Calculations on the W-Mo compound WMo<sub>2</sub> [No. 69] (uniaxial [001] strain of +2%) with DFT-PBEsol yield a cell volume per atom of 15.6 Å³/atom.

With DFT (LDA), we obtain for ordered Sc<sub>0.5</sub>Ga<sub>0.5</sub>N [No. 166] (remark: without LO-TO splitting) a highest Γ-point phonon frequency of 657 cm^-1.

Calculations on the Hf-Au compound HfAu<sub>2</sub> [No. 139] with DFT-PBEsol yield an ab-plane ρ × λ of 19.50 10⁻¹⁶ Ω m² and an out-of-plane (c-axis) ρλ product of 31.39 10⁻¹⁶ Ω m².

Calculations on Ni4SiGe3 [Pmn21] (-3% uniaxial strain along [001]) with DFT-PBEsol yield a cell volume per atom of 12.7 Å³/atom.

With DFT-PBEsol, we obtain for Ta<sub>5</sub>TiC<sub>6</sub> (tantalum titanium carbide) [No. 12] ((001) biaxial strain, ε = +1.2%) a lattice parameter along the a axis of 13.79 Å, a length of lattice vector b of 3.167 Å, a length of lattice vector c of 6.217 Å, a crystal density of 12.90 g/cm³, a mean distance to the closest neighbouring atom of 2.209 Å and a distance from titanium to the closest atom in its first coordination shell of 2.205 Å.

With DFT-PBEsol, we obtain for ordered Ge<sub>0.9</sub>Si<sub>0.1</sub> [No. 119] (sheared by +1.5% between the [100] and [001] axes) a lowest zone-center optical phonon frequency (negative if imaginary) of 61.03 cm^-1.

With DFT (r2SCAN), we obtain for a 2D slab of lanthanum tritelluride a mean distance to the closest neighbouring atom of 2.962 Å, a vertical height h between the lowest and highest atoms of 7.828 Å, a lattice parameter along the a axis of 4.120 Å, a length of lattice vector b of 6.428 Å and a ⟨d⟩ from the La site to its 8 NNs of 3.311 Å.

Calculations on Ba<sub>3</sub>Zr<sub>2</sub>Te<sub>7</sub> (barium zirconium telluride) [No. 139] with PBE+SOC yield a D(E) averaged from about 0.4 eV below to about 0.4 eV above E<sub>F</sub> of 0.227 states/eV per atom.

Calculations on W<sub>2</sub>MoSi<sub>4</sub>Ge<sub>2</sub> [No. 5] ((001) biaxial strain, ε = -2.4%) with DFT-PBE yield a cell volume per atom of 13.8 Å³/atom.

With MACE-MPA-0+D3(BJ) (machine-learned potential), we obtain for Mg<sub>2</sub>AsCl [No. 156] ((0001) biaxial strain, ε = -2.4%) a lowest zone-center optical phonon frequency (negative if imaginary) of 85.33 cm^-1.

With PET-MAD-S 1.6 (machine-learned potential), we obtain for Cs<sub>6</sub>ZnSnS<sub>6</sub> (cesium zinc tin sulfide) [No. 8] a cell volume per atom of 36.7 Å³/atom.

With PBE+D3(BJ), we obtain for SnSiC2 [P63mc] a bulk modulus B<sub>0</sub> of 157 GPa.

With DFT (r2SCAN), we obtain for PtCuAl3 [P3m1] (+2% biaxial strain in the (0001) plane, other dimensions held) a D(E) averaged from about 0.2 eV below to about 0.2 eV above E<sub>F</sub> of 0.175 states/eV per atom, an E<sub>strain</sub> of 11.75 meV/atom and an average in-plane stress (tensile positive) of 5.852 GPa.

With DFT-PBE, we obtain for ordered Ba<sub>0.5</sub>Sr<sub>0.5</sub>TiO<sub>3</sub> [No. 123] (biaxially strained by +2.4% in the (100) plane, cell otherwise fixed) an average in-plane stress (tensile positive) of 8.129 GPa.

With PBE+D3(BJ), we obtain for ordered W<sub>0.5</sub>Mo<sub>0.5</sub>S<sub>1.5</sub>Se<sub>0.5</sub> [No. 156] ((0001) biaxial strain, ε = +1%) a lattice parameter along the a axis of 3.213 Å, a length of lattice vector c of 12.23 Å, a crystal density of 6.910 g/cm³, a mean distance to the closest neighbouring atom of 2.432 Å, a distance from sulfur to the closest atom in its first coordination shell of 2.404 Å and a largest S–ligand distance in the first coordination shell of 2.421 Å.

Calculations on Ni<sub>6</sub>BSn<sub>2</sub> [No. 189] with RPBE yield a calculated bandgap energy of 0.00 eV.

Calculations on W2CoAl5 [P4/mmm] (+1% uniaxial strain along [100]) with DFT-PBEsol yield a cell volume per atom of 14.3 Å³/atom.

With DFT-PBEsol, we obtain for SrNi2ZrO6 [P4/mmm] (at 12 GPa) a lattice parameter along the a axis of 3.597 Å, a length of lattice vector c of 7.465 Å, a crystal density of 6.744 g/cm³, a mean distance to the closest neighbouring atom of 1.960 Å and a ⟨d⟩ from the Ni site to its 6 NNs of 1.840 Å.

With PET-OMat-S+D3(BJ) (machine-learned potential), we obtain for ordered Sc<sub>0.8</sub>In<sub>0.2</sub>N [No. 139] a formation energy per atom of -1.66 eV/atom.

With PET-OMat-S+D3(BJ) (machine-learned potential), we obtain for SiSSe [No. 156] a cell volume per atom of 19.8 Å³/atom.

Calculations on zinc-blende SiGe [F-43m] with GW (G₀W₀@PBE) yield a calculated smallest direct gap of 2.582 eV.

With PET-MAD-S 1.6 (machine-learned potential), we obtain for Os<sub>4</sub>Cd<sub>3</sub>Si<sub>3</sub> (osmium cadmium silicide) [No. 12] a formation energy per atom of 0.07 eV/atom.

With DFT-PBE, we obtain for rosiaite-type lead metaantimonate (under 6 GPa pressure) (remark: doubtful) a birefringence n<sub>∥</sub> − n<sub>⊥</sub> relative to the optic axis of -0.057.

Calculations on the Cu-Al compound CuAl<sub>3</sub> [No. 164] with DFT-PBE yield a stiffness matrix element C13 of 70.75 GPa, a stiffness matrix element C33 of 145.1 GPa, a stiffness matrix element C44 of 38.49 GPa, a Voigt-Reuss-Hill Poisson ratio ν<sub>VRH</sub> of 0.329, a longitudinal sound speed in the polycrystalline material of 5.952 km s⁻¹ and a v<sub>t</sub> (polycrystal) of 3.002 km s⁻¹.

Calculations on CoMn [Cmmm] (at 6 GPa) with DFT-PBEsol yield a lattice parameter along the a axis of 2.673 Å, a length of lattice vector b of 3.978 Å, a length of lattice vector c of 3.964 Å, a crystal density of 8.970 g/cm³, a mean distance to the closest neighbouring atom of 2.391 Å and a ⟨d⟩ from the Mn site to its 8 NNs of 2.394 Å.

With WC, we obtain for Ga3InSb4 [R3m] a calculated bandgap energy of 0.00 eV. Experimentally, Ga0.75In0.25Sb (alloy, F-43m) has a band gap of 0.5 eV (polycrystal, 300 K, electrical and optical).

With DFT-PBEsol, we obtain for Au3CdSn [P3m1] a calculated bandgap energy of 0.00 eV.

With DFT-PBEsol, we obtain for PbFI [P4/nmm] an effective mass of electrons of 0.43 m₀.

Calculations on Nb2AsP [Imm2] (-1% uniaxial strain along [001]) with DFT-PBE yield a D(E) averaged from about 0.4 eV below to about 0.4 eV above E<sub>F</sub> of 0.280 states/eV per atom, an E<sub>strain</sub> of 1.012 meV/atom and an axial stress under uniaxial loading (tensile positive) of -1.806 GPa.

Calculations on palladium [No. 166] with GFN1-xTB (tight binding) yield a cell volume per atom of 15.9 Å³/atom. Measurements on Pd (Fm-3m) find a volume of 14.71 Å³/atom (diffraction).

Calculations on ReO3-type molybdenum(VI) oxide [No. 221] (fixed ReO<sub>3</sub> cell) with DFT (r2SCAN) yield a calculated smallest direct gap of 1.324 eV. Measurements on MoO3 (orthorhombic alpha-MoO3, Pnma) find a smallest direct gap of 3.2 eV (nanostructure, diffuse reflectance spectroscopy).

With DFT-PBE, we obtain for TaNbP2 [Imm2] (+1.5% shear strain between [010] and [100]) a mean distance to the closest neighbouring atom of 2.528 Å, a distance from tantalum to the closest atom in its first coordination shell of 2.527 Å and a largest Ta–ligand distance in the first coordination shell of 2.562 Å.